ZrHf$_3$N$_4$ (P$\bar{1}$, #2) (C2/m ordered phase, 42% dissimilar pairs) was studied in DFT-PBEsol, where its cell volume per atom equals 11.4 Å^3/atom. KNbO3 (Pm-3m) (+3% biaxial strain in the (001) plane) was studied in DFT-PBEsol, where its cell volume per atom equals 13.2 Å^3/atom. In the lab, unstrained KNbO3 (P4mm) shows a volume of 12.98 Å³/atom (diffraction). K4AgAuBi2 (C2/m) (+0.5% biaxial strain in the (100) plane) was studied in DFT-PBEsol, where its cell volume per atom equals 34.6 Å^3/atom. Within MACE-MPA-0 (machine-learned potential), Au3Ag2Sn (C2/m) (-2.4% biaxial strain in the (001) plane) is found to have a cell volume per atom of 18.8 Å^3/atom. Within DFT-r2SCAN, cubic MnCsF$_3$ (Pm$\bar{3}$m, #221) (remark: not the ground state) is found to have a cell volume per atom of 16.1 Å^3/atom. Within DFT-r2SCAN, In$_2$PAs (F$\bar{4}$3m, #216) is found to have a cell volume per atom of 27.1 Å^3/atom. Within rev-vdW-DF2, VMoTe$_4$ (P$\bar{6}$m2, #187) (biaxially strained by +0.75% in the (0001) plane) is found to have a cell volume per atom of 25.4 Å^3/atom. Within SevenNet-l3i5 (machine-learned potential), Ga3N2As (P63mc) is found to have a cell volume per atom of 14.7 Å^3/atom.